Computed values

PBEsol+SOC predicts that C14H16Cu2N8S4 (space group P-1) (at a pressure of 1.5 GPa) has a net magnetization of 0.0 μB/atom. TM predicts that L21 AlCo2Ti has a net magnetization of 0.2 μB/atom. In experiments on it, the saturation moment per atom is 0.175 μB (L2_1). LDA+SOC gives intermetallic VFe (space group P4/nmm) a net magnetization of 0.7 μB/atom. Measurements on VFe (Pm-3m) find a net moment of 0.41 μB/atom (roughly). MS-PBEl predicts that Cu2MnO6Te (space group R3) (+1.5% biaxial strain parallel to (0001), zero out-of-plane strain) has a net magnetization of 0.4 μB/atom. DFT-PBEsol predicts that intermetallic Co6PtPd (space group Fm-3m) has a net magnetization of 1.4 μB/atom. DFT-PBEsol gives MnAu6Ag2 (space group C2/m) a net magnetization of 0.5 μB/atom. AM05 gives Al4Cr3Mn4Mo4W (space group P-43m) a net magnetization of 0.5 μB/atom. LDA+U predicts that Cs2FeBrF6 (space group I4/mmm) (spins alternating (110) planes) has a net magnetization of 0.0 μB/atom. OFR2 predicts that the lithium barium chromium oxide Li2BaCrO4 (space group I-42m) has a net magnetization of 0.2 μB/atom. DFT-r2SCAN gives MnPtCo3Ni3 (space group Amm2) a net magnetization of 1.5 μB/atom. DFT-HSE06 predicts that Zr4CrCN4 (space group Imm2) has a net magnetization of 0.3 μB/atom. DFT-r2SCAN predicts that N2NiOSr3 (space group P4/mmm) (in the Ba3NiN2O lattice) has a net magnetization of 0.3 μB/atom.